First-principles data

## tetragonal La₂SnTe (space group I4₁/amd, tetragonal)
r2SCAN meta-GGA results
calculated band gap: 0.00 eV

## tetragonal CsNaSe (space group P4/nmm, tetragonal)
HSE06 hybrid DFT results
calculated band gap: 3.11 eV

## hexagonal CoSn (space group P6/mmm, hexagonal)
r2SCAN+rVV10 results
calculated band gap: 0.00 eV
measured: band gap 0 eV (metallic, no gap)

## monoclinic Ba₃Ca₂Si₂N₆ (space group C2/c, monoclinic)
r2SCAN meta-GGA results
calculated band gap: 1.98 eV

## cubic SrSnO3 (space group Pm-3m)
DD-r2SCANH with spin-orbit coupling results
calculated band gap: 4.63 eV
measured: SrSnO3 (Pnma): band gap 4.1 eV

## monoclinic Co₃₂B₃₁Cl (space group Pm, monoclinic), treated as non-magnetic
r2SCAN meta-GGA results
calculated band gap: 0.00 eV

## orthorhombic Sr₃Hf₂O₇ (space group Ccce, orthorhombic)
DD-r2SCANH with spin-orbit coupling results
calculated band gap: 6.88 eV

## orthorhombic PbGa₂Te₄ (space group Cccm, orthorhombic)
HSE06 hybrid DFT results
calculated band gap: 1.30 eV

## rhombohedral CdAlBiTe (space group R3m, rhombohedral)
r2SCAN meta-GGA results
calculated band gap: 0.39 eV

## orthorhombic YPdGa₂ (space group Cmcm, orthorhombic)
r2SCAN meta-GGA results
calculated band gap: 0.00 eV

## monoclinic CdHCl₃ (space group P2₁/m, monoclinic)
HSE06 hybrid DFT results
calculated band gap: 5.05 eV

## tetragonal LiBeP (space group P4/nmm, tetragonal)
DD-r2SCANH results
calculated band gap: 2.12 eV